DFT results

Crystal; Space group; Case; Theory; Remark; Calculated energy gap [eV]; experiment
BaPbHf2O6; Pmm2; -; HSE06; -; 4.9; -
YCl3 (yttrium(III) chloride); -; two-dimensional structure, in-plane εxx = εyy = -0.75%; HSE06@PBE; -; 6.7; -
L12 VRh3; -; uniaxial strain ∥ [001]: +0.8%; LAK; -; 0.0; -
Al2 Ni3 Sb2; No. 8; -; r2SCAN; -; 0.0; -
elpasolite cesium sodium yttrium fluoride; -; -; RPBE; -; 6.8; -
Ge5 P6 Si1; No. 8; uniaxial strain ∥ [100]: -1.2%; PBE0@PBE; -; 1.2; -
Mo1 Se1 Te1; No. 187; -; GW (G₀W₀@PBE); -; 0.9; -
Nb1 W2; No. 69; -; PBEsol; -; 0.0; -
Ge1 Si1 Ti1; No. 22; (001) biaxial strain, ε = -1%; PBE; -; 0.0; -
Hf1 O8 Ti3; No. 111; -; PW91; -; 2.5; -
Nb1 Se5 Ta1; No. 8; uniaxial strain ∥ [001]: -1.5%; HSE06@PBE; doubtful: the step to a band edge, which was taken from another method's bands, may not hold here; 1.0; -
Ge1 Ru4 Si1; No. 187; -; r2SCAN; -; 0.0; -
Cu2 Ni1 Pt1; No. 12; (010) biaxial strain, ε = +1.5%; PBE; -; 0.0; -
Mo2 Se3 Te1; No. 156; (0001) biaxial strain, ε = -1%; GW (G₀W₀@PBE); -; 1.0; Mo2 Se3 Te1 (alloy, P63/mmc): optical gap 1.42 eV (1 layer, photoluminescence peak)
Br1 Cl2 K3; No. 187; -; revPBE+D3(BJ); -; 4.6; -
Ga2 Se1 Te1; No. 160; -; r2SCAN+D4; -; 0.6; GaTe0.5Se0.5 (alloy, monoclinic, C2/m): band gap 1.8 eV (nanostructure, photoluminescence)
SnC (tin carbide); No. 186; -; GW (G₀W₀@PBE); -; 1.4; -
Ga1 N2 Sc1; No. 166; using the ScInN2 cell parameters; PBE; -; 1.5; -
Al1 C2 Ta3; No. 194; uniaxial strain ∥ [0001]: +1%; rev-vdW-DF2; -; 0.0; -
Cd1 Se6 Si2 Zn1; No. 146; -; PBEsol; -; 0.4; -
MoS2 (molybdenum disulphide); -; two-dimensional structure, using the MoSe2 cell parameters; HSE06; -; 1.5; -
InAl2GaPAs3; Pm; +0.5% biaxial strain in the (001) plane; PBE; -; 0.8; -
Cs1 H2 O4 Sb1; No. 4; (001) biaxial strain, ε = -2.25%; PBE; -; 2.8; -
NiRh2; Immm; -; r2SCAN; -; 0.0; -
Zn2SSe; P3m1; -; HSE06@PBE; -; 2.6; -
Cd1 Te3 Zn2; No. 156; uniaxial strain ∥ [1-100]: +1%; LDA; -; 0.9; -
Hg2 Na1 Sr1; No. 225; -; WC; -; 0.0; -
Ga2 Ti1; No. 191; -; PBEsol; -; 0.0; -
Bi2 S3 Sb2 Se3; No. 160; -; r2SCAN+D3(BJ); -; 0.7; -
Br1 Cd1 S2 Sb1; No. 12; -; r2SCAN; -; 1.8; -
Cl1 Fe2 P1; No. 99; uniaxial strain ∥ [110]: -1%; rev-vdW-DF2; -; 0.0; -
C2 Mn1 Ni1 O6; No. 148; using the CoNiC2O6 cell parameters; PBE; -; 1.0; -